DFT results

hexagonal TiMoS2Te2 (space group P-6m2), +1.5% biaxial strain in the (0001) plane
functional: r2SCAN+rVV10
net magnetic moment: 0.03 μB per atom

triclinic Pd2Cu13 (space group P-1)
functional: GGA-PBEsol
bulk modulus: 174 GPa

tetragonal BaAgSi6 (space group P4/mmm), on the lattice of BaAgGa6
functional: GGA-PBEsol
bulk modulus: 36 GPa

HgSnSeTe (space group P4/mmm)
functional: DFT-LDA
remark: doubtful: it includes the strain energy of another functional's geometry
formation energy: -0.23 eV per atom

tetragonal PtCoGeSi (space group P4mm)
functional: HSE
remark: doubtful: a missing or small moment may come from starting with too little spin, or none
density of states within about 0.2 eV of the Fermi level: 0.332 states/eV per atom
mean Fermi velocity: 5.638 10⁵ m/s
shear modulus (Hill average): 68.46 GPa
Young's modulus (Hill average): 183.4 GPa
elastic constant C11: 218.0 GPa
elastic constant C12: 162.9 GPa

tetragonal Ga3PBi2 (space group P4/mmm)
functional: r2SCAN+rVV10
density of states within about 0.2 eV of the Fermi level: 0.429 states/eV per atom

cubic Au2CoSn (space group F-43m)
functional: rev-vdW-DF2
net magnetic moment: 0.31 μB per atom

trigonal HfZr2SiC4 (space group P3m1), at 5 GPa
functional: r²SCAN
mean electron effective mass: 0.53 electron masses

monoclinic Ca2CoO3 (space group C2/m)
functional: rigid-ion Morse (force field)
remark: not the ground state
shear modulus (Hill average): 66.08 GPa
Young's modulus (Hill average): 168.6 GPa
highest zone-centre vibration of the computed cell: 633.8 cm⁻¹
Poisson's ratio (Hill average): 0.275
longitudinal speed of sound in a polycrystal: 7.136 km/s
transverse speed of sound in a polycrystal: 3.973 km/s

tetragonal NiIn4 (space group I4/mmm)
functional: LDA (VWN)
calculated band gap: 0.00 eV

trigonal HgMg7S6Se2 (space group P3m1)
functional: HSE
onset of strong absorption (10 per μm): 4.302 eV
reflectance at 589 nm: 13.81 %
refractive index at 589 nm: 2.183
extinction coefficient at 589 nm: 0.000
refractive index at 193 nm: 2.955
extinction coefficient at 193 nm: 0.880

hexagonal Sn6PdSe2 (space group P-62m)
functional: GGA-PBEsol
density of states within about 0.2 eV of the Fermi level: 0.428 states/eV per atom

NiAs-type VS, at 10 GPa
functional: HSE
calculated band gap: 0.00 eV

trigonal Cs6OSe2 (space group P-3m1)
functional: r2SCAN0
calculated smallest direct gap: 3.763 eV

hexagonal MoS2 (space group P-6m2), at 2 GPa
functional: DFT-LDA
calculated band gap: 0.64 eV

tetragonal BaTiO3 (space group P4mm)
functional: MN15
onset of strong absorption (10 per μm): 5.737 eV
reflectance at 589 nm: 12.78 %
refractive index at 589 nm: 2.113
extinction coefficient at 589 nm: 0.000
refractive index at 193 nm: 2.914
extinction coefficient at 193 nm: 0.479
experiment: refractive index 2.4 (perovskite)

EuPt4Ag (space group F-43m)
functional: GGA-PBEsol
remark: not the ground state
largest spin moment on one atom: 6.554 μB
Poisson's ratio (Hill average): 0.309
longitudinal speed of sound in a polycrystal: 4.143 km/s
transverse speed of sound in a polycrystal: 2.180 km/s
elastic Debye temperature: 278.5 K

orthorhombic HgCdSeTe (space group Pmm2), Pmm2 order with 67% unlike pairs
functional: PBE0-1/3
remark: doubtful: it includes the strain energy of another functional's geometry
energy relative to the P-4m2 order: 2.980 meV/atom

InGaNAs (space group Pm)
functional: SCAN
density of states within about 0.4 eV of the Fermi level: 0.118 states/eV per atom

monoclinic Cr2TaMoC4 (space group Cm)
functional: PET-OMat-S (machine-learned potential)
formation energy: -0.09 eV per atom

orthorhombic SnSe (space group Pnma), -1.5% uniaxial strain along [001]
functional: HSE
calculated smallest direct gap: 1.377 eV
experiment: unstrained SnSe (orthorhombic (GeS-type, Pnma)): smallest direct gap 1.07 eV (single crystal, 20 K, photoreflectance)

Zr2WAg (space group P4/mmm)
functional: N12
lowest optical phonon at the zone centre (negative if imaginary): 107.1 cm⁻¹

Ta3Ni (space group Pm-3n)
functional: GGA-PBEsol
volume: 16.0 Å³ per atom

cubic Cu3AsS4 (space group P-43m), -1% biaxial strain in the (111) plane
functional: GGA-PBEsol
volume: 17.7 Å³ per atom
experiment: unstrained Cu3AsS4 (Pmn21): volume 18.27 Å³/atom (diffraction)

tetragonal Ba2TiNbO6 (space group P4/mmm)
functional: MACE-MPA-0 (machine-learned potential)
volume: 13.8 Å³ per atom

tetragonal Au4Pb (space group I4/m)
functional: PET-OMAD-S (machine-learned potential)
bulk modulus: 109 GPa

monoclinic Pd2Au3In2 (space group C2/m)
functional: HSE
lowest optical phonon at the zone centre (negative if imaginary): 54.82 cm⁻¹

rhombohedral Nb2V3Mo (space group R-3m), -1% biaxial strain in the (0001) plane
functional: r2SCAN+SOC
remark: doubtful: the average over energy may be far from the value at the Fermi level itself, and can even change the other way
density of states within about 0.2 eV of the Fermi level: 0.676 states/eV per atom

rhombohedral In3Ga3PAs5 (space group R3)
functional: HSE
calculated band gap: 0.50 eV

monoclinic Ag2Al2S3Te (space group C2)
functional: HSE
volume: 23.5 Å³ per atom

ZrTi3N4 (space group Cmmm)
functional: revTPSS
density of states within about 0.2 eV of the Fermi level: 0.399 states/eV per atom

CeLaCd3Pb3 (space group P-4m2), +2.4% biaxial strain in the (100) plane
functional: r²SCAN
volume: 27.8 Å³ per atom